* tetragonal ordered CdSe₀.₅S₀.₅ (space group I4̄2d, No. 122), carriers: both: a thermal average over PBEsol's bands (fitted to HSE06's, with spin-orbit coupling) hole conductivity effective mass (HSE06 bands) 0.871 mₑ
* Mg2HgTe3 (space group Cc): r2SCAN+rVV10 static dielectric constant 10.6
* hexagonal potassium hexafluoromanganate (space group P6₃mc, No. 186): HSE06 with independent particles Abbe number ν_d calculated with HSE06 bands 42.5, electronic contribution to the relative permittivity from HSE06 bands at the independent-particle level 2.26
* tetragonal Ga4 Mn3 Ni9 (space group P4/mmm, No. 123): r2SCAN+DMFT at 600 K with a fixed double counting, paramagnetic, with an assumed rate for phonons DMFT-calculated specific electrical resistance at 600 K 105 uOhm cm, DMFT thermopower in the paramagnetic state at 600 K -2 μV/K
* orthorhombic Se1 Si2 (space group Pmmn, No. 59): HSE06+D3 theoretical bandgap energy 0.15 eV
* cubic ordered In₀.₇₅Al₁.₂₅O₃ (space group Ia3̄d, No. 230): HSE E_f -2.52 eV/atom
* AsPO5 (space group P212121): r2SCAN+rVV10 density 3.96 g/cm³, energy above the convex hull of competing phases -85 meV/atom, energy of cohesion 4.78 eV/atom
* tetragonal As1 O1 Sm1 Zn1 (space group P4/nmm, No. 129): HSE (remark: 4f levels left out) theoretical smallest direct gap 1.77 eV, theoretical SOC-corrected band gap 1.66 eV; vs lab value: band gap 1.9 eV (optical)